DFT results

rock salt CaSe (001), 5.9 Å thin film | PBEsol | electron affinity 2.61 eV; vs measured: CaSe (Fm-3m): electron affinity = 2.32 eV (temperature dependence of conductivity and thermionic emission)
Zr₂InC MAX phase (11-20) in P6₃/mmc, 5.0 Å thin film | LDA (remark: doubtful: it includes the strain energy of another functional's geometry) | surface energy 2.24 J/m2
trirutile-type Li₂TiF₆ | r2SCAN+D3(BJ)-ATM | volume 10.4 Å³/atom; vs measured: volume = 10.64 Å³/atom (diffraction)
rhombohedral ordered Zn₀.₅Hg₀.₅S₀.₅Te₀.₅ in R3m | PBEsol | volume 26.5 Å³/atom
face-centered cubic Ag (001), 12.2 Å thin film | rVV10 | density of states within about 0.2 eV of the Fermi level 0.270 states/eV per atom
orthorhombic NbMo₂ in Fmmm | PBE | density of states within about 0.4 eV of the Fermi level 0.579 states/eV per atom
CdMnBr₄, freestanding sheet | PBEsol | mean distance to the nearest neighbour 2.684 Å | height between the outermost atoms 3.089 Å | lattice constant a 3.880 Å | lattice constant b 6.757 Å | mean distance from Br to its 3 nearest neighbours 2.717 Å
MoSi2-type Cr₂Al | PET-OMat-S (machine-learned potential) | volume 12.9 Å³/atom
rhombohedral Li₂IrReO₆ in R-3, neutral Re-site vacancy, 40-atom supercell, elemental reference states | revPBE (remark: doubtful: it includes the strain energy of another functional's geometry) | formation energy 6.76 eV
anti-Ruddlesden-Popper Ca₄Sb₂O in I4/mmm, neutral Ca-site vacancy (10-fold site), 35-atom supercell, elemental reference states | r2SCAN | formation energy 4.35 eV
PbSb2O6-type CaSb₂O₆ | PBE+D3 | volume 14.1 Å³/atom; vs measured: volume = 13.27 Å³/atom (294 K, diffraction)
α-Sn (001) in Fd-3m, H-passivated thin film, t = 8.2 Å | PBEsol+D3 | ionization energy 4.98 eV
rhombohedral CaSiGe (11-20) in R3m, 7.8 Å thin film | r2SCAN | mean distance to the nearest neighbour 2.583 Å | distance between the film's outermost nuclei 6.246 Å | shortest distance between two atoms 2.369 Å
rock salt HfC | LDA | formation energy -1.03 eV/atom; vs measured: formation enthalpy = -55 kcal/mol (cubic face-centered)
cubic Cs₂AgGaF₆ (110) in Fm-3m, 12.7 Å thin film | CHGNet 0.3.0 (machine-learned potential) | surface energy 0.23 J/m2
In2TeSe in R3m | HSE06@PBE | theoretical band gap 0.57 eV
15R-ZnS (11-20), 7.7 Å thin film | PBE | surface energy 0.39 J/m2
TaNbTe8 in P422 | PBE | lowest optical phonon at the zone centre (negative if imaginary) 63.72 cm⁻¹
VCo2Ni in R-3m | r2SCAN (remark: doubtful) | formation energy -0.13 eV/atom
rhombohedral HgGaAlO₄ in R3m | PBEsol | lowest optical phonon at the zone centre (negative if imaginary) 27.65 cm⁻¹
orthorhombic In₂AlP₂As in Imm2 | PBE | formation energy -0.34 eV/atom
AlBN2, (11-20) film, about 7 Å thick, with As for the outermost N | rev-vdW-DF2 | ionization energy 5.34 eV
Ge3C in P3m1, (11-20) surface, 5.5 Å film | optB88-vdW | work function 4.48 eV
tetragonal MnFe₄B₂Si in I4/mcm | PBEsol | density of states within about 0.4 eV of the Fermi level 0.886 states/eV per atom | spin polarisation near the Fermi level -20.67 % | largest spin moment on one atom 1.918 μB